formula, space group, system, theory, remark, maximum zone-center phonon frequency (no LO-TO splitting) [1/cm], observed
Ta₂WCo, Fm3̄m, -, HSE, without LO-TO splitting, 212, -
ordered YSc₀.₅In₀.₅N₂, P4/mmm, -1.5% (001) biaxial strain, r²SCAN, without LO-TO splitting, 498, -
c-zirconium(IV) nitride, I4̄3d, -1% (001) biaxial strain, PET-OMat-S (machine-learned potential), without LO-TO splitting, 642, -
HP1-silicon disulfide, P2₁/c, +1.6% uniaxial deformation along [010], rVV10, without LO-TO splitting, 568, "unstrained SiS2 (bulk chain structure of edge-sharing tetrahedra, Ibam): highest zone-centre phonon = 630 cm⁻¹ (Raman)"
chalcopyrite copper aluminum ditelluride, -, -1.6% (001) biaxial strain, HSE, without LO-TO splitting, 333, -
PtTe₅, P2/m, -, HSEsol, without LO-TO splitting, 177, -
Mg6NiPtPd4, I4/mmm, -0.8% uniaxial strain along [001], r²SCAN, without LO-TO splitting, 327, -
SrSiSO6, P312, -, SevenNet-l3i5+D3(BJ) (machine-learned potential), without LO-TO splitting, 880, -